PBE0@PBE run on Ga2AlN3 (P3m1), +2.4% uniaxial strain along [0001] finished: theoretical Eg = 4.1 eV [lab value: Ga2AlN3 (alloy, P63mc): band gap = 4.09 eV (film, photoluminescence peak)]
PBE0 run on tetragonal CsRbNaScF6 (P4/nmm) finished: theoretical Eg = 10.3 eV
DFT-PBEsol run on Fe2Co3Pt (Cmmm), -3% uniaxial strain along [001] finished: theoretical Eg = 0.0 eV
PBE+D3(BJ) run on trigonal HfZrS4 (P-3m1) finished: theoretical Eg = 0.7 eV
optB86b-vdW run on GeSe, ultrathin sheet, uniaxial strain of +4.8% parallel to the shortest primitive vector (remark: doubtful: the k-points may have missed a band edge, or a crossing of bands) finished: theoretical Eg = 1.0 eV
DFT (LDA) run on Ag2In2SSe3 (C2), -0.75% uniaxial strain along [100] finished: theoretical Eg = 0.0 eV
DFT-PBE run on GeBiSbTe4, ultrathin sheet, uniaxial strain of +3% parallel to the shortest primitive vector finished: theoretical Eg = 0.2 eV
DFT (r2SCAN) run on rhombohedral HgZnTe2 (R3m), strained +3% in shear between [1-100] and [0001] finished: theoretical Eg = 0.2 eV
GW (G0W0@PBE) run on trigonal YAl2N3 (P3m1) finished: theoretical Eg = 3.1 eV
PBE0 run on rhombohedral Al2AsP (R3m), (11-20) in-plane biaxial strain of +1% finished: theoretical Eg = 2.6 eV
DFT (LDA) run on tetragonal ThGeS (I4/mmm) finished: theoretical Eg = 0.0 eV
HSE06@PBE run on monoclinic Na2BeSiO4 (Pc) finished: theoretical Eg = 6.4 eV
rev-vdW-DF2 run on trigonal Ge2Ti2Te5 (P-3m1), (11-20) in-plane biaxial strain of +0.75% finished: theoretical Eg = 0.0 eV
PW91 run on hexagonal Na6CO (P-6m2) finished: theoretical Eg = 0.0 eV
DFT-PBEsol run on monoclinic Ir2Pt2GeSi3 (Pm), uniaxial strain ε = +1% along [100] finished: theoretical Eg = 0.0 eV
hybrid DFT (HSE06) run on tetragonal Ba2TiRuO6 (P4/mmm) finished: theoretical Eg = 0.0 eV
AM05 run on orthorhombic WGeSi (Amm2) finished: theoretical Eg = 0.0 eV
PBEsol+D3(BJ) run on orthorhombic AuAlTeSe (Pmm2) finished: theoretical Eg = 0.0 eV
WC run on orthorhombic Hf3ZrN4 (Cmmm), uniaxial strain ε = +1.5% along [001] finished: theoretical Eg = 0.0 eV
HSE06@PBE run on hexagonal InAlN2 (P-6m2), at p = 4 GPa finished: theoretical Eg = 1.8 eV [lab value: Al0.5In0.5N (alloy, wurtzite, P63mc): optical gap = 2.56 eV (film, sputtered on sapphire, degenerate n-type 10^20-10^21 cm-3, Burstein-Moss shifted)]
revPBE run on Bi4Te3SSe2 (Pm), -3% uniaxial strain along [001] finished: theoretical Eg = 0.4 eV
PBE+D3(BJ) run on W4S7Te (Cm) finished: theoretical Eg = 0.9 eV
DFT (r2SCAN) run on rhombohedral Al5Cl9 (R-3c), at p = 6 GPa finished: theoretical Eg = 2.2 eV
PBEsol+D3(BJ) run on monoclinic Au2H2PCl (Pm) finished: theoretical Eg = 0.6 eV